DFT results

When tetragonal hafnium antimonide (Hf3Sb4) (space group I4/mmm, no. 139) is calculated with DFT-r2SCAN, the volume is 23.1 Å³/atom.
When Hg2Pt2Ga (space group Immm) is calculated with PET-MAD-S 1.6 (machine-learned potential), the volume is 19.0 Å³/atom.
Experiment gives Pb4Ga4GeS12 (P-421c) a volume of 23.43 Å³/atom (293 K, diffraction). When tetragonal Pb4Ga4GeS12 (space group P-421c, no. 114) is calculated with PET-OMAD-S (machine-learned potential), the volume is 23.0 Å³/atom.
We ran DFT-PBEsol on Ti2Co3Ni2Al3 (space group P4mm) and found that its volume is 12.0 Å³/atom.
When tI16-B2CO is calculated with mBEEF, the volume is 6.4 Å³/atom.
We ran r2SCAN-L on monoclinic LiCuAl2Se2S2 (space group C2, no. 5) and found that its volume is 20.4 Å³/atom.
We ran SevenNet-0 (machine-learned potential) on tetragonal intermetallic ScAu2Ga7 (space group I4/mmm, no. 139) and found that its volume is 18.9 Å³/atom.
We ran PET-OMAD-S (machine-learned potential) on rhombohedral Ga6AlAsSb6 (space group R3m, no. 160) and found that its volume is 27.8 Å³/atom.
We ran PET-OMat-S (machine-learned potential) on monoclinic ferric sulfide (space group C2/m, no. 12) and found that its volume is 15.8 Å³/atom.
In the lab, unstrained MnB (Pnma) shows a volume of 8.59 Å³/atom (300 K, diffraction). When FeB-type manganese monoboride (space group Pnma, no. 62) (uniaxially strained by +0.75% along [010]) is calculated with DFT-PBEsol, the volume is 8.1 Å³/atom.
We ran DFT-r2SCAN on orthorhombic intermetallic Cu7PtAu (space group Imm2, no. 44) (ε_biax = +2.4% in the (100) plane) and found that its volume is 13.0 Å³/atom.
We ran BLYP+D3(BJ) on rhombohedral cesium cadmium arsenide (Cs4CdAs2) (space group R-3m, no. 166) and found that its volume is 46.8 Å³/atom.
We ran DFT-HSE06 on MnFeHfGe2 (space group I-4m2) (remark: doubtful) and found that its volume is 16.0 Å³/atom.
When cubic intermetallic LiHfRhSn (space group F-43m, no. 216) is calculated with MACE-MPA-0 (machine-learned potential), the volume is 16.5 Å³/atom.
We ran DFT-r2SCAN on orthorhombic lead(IV) sulfide (space group Pnma, no. 62) and found that its volume is 27.3 Å³/atom.
We ran GFN1-xTB (tight binding) on tetragonal ordered Sn0.5Ge3.5C (space group I-4m2, no. 119) and found that its volume is 20.0 Å³/atom.